HSE06 gives lanthanum niobate (LaNbO₄) (space group I4₁/amd, no. 141) a calculated VBM–CBM gap of 5.74 eV. As measured, LaNbO4 (monoclinic fergusonite, C2/c) has a band gap of 4.35 eV (powder, UV-vis diffuse reflectance).
HSE06 gives ilmenite-type lithium metaarsenate (space group R3̄, no. 148) a calculated VBM–CBM gap of 5.85 eV.
HSE06 predicts that Sn₃(P₂S₆)S (space group R3, no. 146) has a calculated VBM–CBM gap of 2.03 eV.
r2SCAN predicts that CsNaCdO₂ (space group C2/c, no. 15) has a calculated VBM–CBM gap of 1.99 eV.
TASK gives cubic Rb₂KScF₆ a calculated VBM–CBM gap of 8.83 eV.
r2SCAN+U predicts that modified pyrochlore RbNiCrF₆ (space group Imma, no. 74) has a calculated VBM–CBM gap of 3.27 eV.
HSE06 gives LiCdP (space group P63mc) a calculated VBM–CBM gap of 1.15 eV. When LiCdP (half-Heusler, F-43m) is measured, the band gap is 1.3 eV.
HSE06 gives CdSi2As2 (space group P1) a calculated VBM–CBM gap of 1.51 eV.
HSE06 predicts that Mg4Mn2As2Te3 (space group R-3m) has a calculated VBM–CBM gap of 1.60 eV.
HSE06 gives Y₂Ti₂O₅Se₂ (space group I4/mmm, no. 139) a calculated VBM–CBM gap of 1.30 eV.
r2SCAN predicts that AlB2-type yttrium diboride has a calculated VBM–CBM gap of 0.00 eV. As measured, YB2 (P6/mmm) has a band gap of 0 eV (metallic, no gap).
HSE06 gives In₂TiBr₆ (space group P4/mnc, no. 128) a calculated VBM–CBM gap of 1.69 eV.